tetragonal AgInSe2 / GGA-PBEsol / mean atomic volume: 27.3 Å3/atom; vs measured: volume 27.27 Å³/atom (diffraction)
Mg2MnI6 (#12) / rVV10 / mean atomic volume: 34.4 Å3/atom
Cd3STe2 (#44), (001) in-plane biaxial strain of -2% / GGA-PBEsol / mean atomic volume: 30.4 Å3/atom
InAl2NAs2 (Cm), at 12 GPa / r2SCAN+SOC / mean atomic volume: 17.4 Å3/atom
BaSrTa2N2O4 (I4mm) / SevenNet-0 (machine-learned potential) / mean atomic volume: 14.0 Å3/atom
MgHfCu2Ga2 (P-3m1) / BEEF-vdW / mean atomic volume: 16.5 Å3/atom
PtRh2Cd (Cmmm) / r²SCAN / mean atomic volume: 15.2 Å3/atom
ScNiF6 (#148) / HSE06 / mean atomic volume: 14.1 Å3/atom
CdZnSn2As4 (I-4) / HSE06 / mean atomic volume: 26.9 Å3/atom
Ba2AgCuAl6 (#166) / PET-OMat-S (machine-learned potential) / mean atomic volume: 23.9 Å3/atom
delafossite PdCoO2 (#166), (10-10) in-plane biaxial strain of -1.6% / HSEsol+SOC / mean atomic volume: 9.7 Å3/atom
PtCd3 (#12) / N12 / mean atomic volume: 18.7 Å3/atom
clausthalite (PbSe), P = 6 GPa / rVV10 / mean atomic volume: 27.7 Å3/atom; vs measured: PbSe (Fm-3m) at ambient pressure: volume 28.45 Å³/atom (120 K, diffraction)
LaCuO2 (#194), (0001) in-plane biaxial strain of -0.5% / AM05 / mean atomic volume: 17.9 Å3/atom; vs measured: unstrained LaCuO2 (R-3m): volume 18.10 Å³/atom (diffraction)
VSi2 (Fddd) / AM05 / mean atomic volume: 12.4 Å3/atom; vs measured: VSi2 (P6422): volume 12.82 Å³/atom (diffraction)
MgSc3Fe2 (#123) / PET-OMat-S (machine-learned potential) / mean atomic volume: 18.1 Å3/atom